Simulation summary

crystal & space group & theory & volume [Å³/atom] & measured \\
\hline
tausonite (SrTiO$_{3}$) & - & GGA-PBE & 12.3 & volume = 11.85 Å³/atom (diffraction) \\
LuNi$_{2}$B$_{2}$C & I4/mmm, No. 139 & MACE-MPA-0 (machine-learned potential) & 10.5 & - \\
orthorhombic WTe$_{2}$ & - & PBE+D3(BJ) & 24.7 & - \\
GaAlPAs & P3m1, No. 156 & r²SCAN & 21.6 & - \\